Task: estimate the LDA result for Pt2BrCl5I2 [Cm] (remark: doubtful: it includes the strain energy of another functional's geometry).
Answer: heat of formation -0.62 eV/atom

Task: estimate the r2SCAN result for Ca2AgPtIn4 [Amm2].
Answer: heat of formation -0.62 eV/atom

Task: estimate the rVV10 result for YLu2F3Br6 [C2/m].
Answer: heat of formation -2.82 eV/atom

Task: estimate the PET-MAD-S 1.6+D3(BJ) (machine-learned potential) result for CdHgSeTe [I212121].
Answer: heat of formation -0.42 eV/atom

Task: estimate the PBEsol result for LiAgIn$_{2}$Te$_{4}$ [I$\bar{4}$, tetragonal].
Answer: heat of formation -0.40 eV/atom

Task: estimate the BEEF-vdW result for ZnAgIn2Al6 [Amm2].
Answer: heat of formation 0.10 eV/atom

Task: estimate the rSCAN result for CaCo2SiP [I4mm].
Answer: heat of formation -0.73 eV/atom

Q: What does LDA give for Si2SSe3 [Cm]?
A: The heat of formation is -0.45 eV/atom.

Q: What does HSE06 give for chalcopyrite AgGaS2 [I-42d]?
A: The heat of formation is -0.63 eV/atom.
As measured, it has a formation enthalpy of -302.8 kJ/mol, or -0.7846 eV/atom (298 K, EMF).

Task: estimate the MACE-MPA-0 (machine-learned potential) result for In$_{2}$GaAs$_{3}$ [P3m1, trigonal].
Answer: heat of formation -0.26 eV/atom

Task: estimate the MACE-MPA-0 (machine-learned potential) result for TiMnIrNi [Pmmm, orthorhombic] (remark: not the ground state).
Answer: heat of formation -0.49 eV/atom

Q: What does PBEsol+D3(BJ) give for SbGaPAs [R3m] (remark: doubtful: it includes the strain energy of another functional's geometry)?
A: The heat of formation is 0.17 eV/atom.

Task: estimate the HSE06 result for BaCuGa [P4/nmm, tetragonal] (remark: doubtful: it includes the strain energy of another functional's geometry).
Answer: heat of formation -0.23 eV/atom

Q: What does LDA give for SrCa$_{2}$Al [P4/mmm, tetragonal]?
A: The heat of formation is -0.10 eV/atom.

Q: What does LDA give for hexagonal Ni$_{3}$In?
A: The heat of formation is -0.12 eV/atom.
Experiment gives it a formation enthalpy of -47.1 kJ/mol (at 298 K).

Q: What does PBEsol give for ZnSiO$_{3}$ [C2/m, monoclinic]?
A: The heat of formation is -2.17 eV/atom.
When ZnSiO3 (phase not stated) is measured, the formation enthalpy is -306.95 kcal/mol (298 K).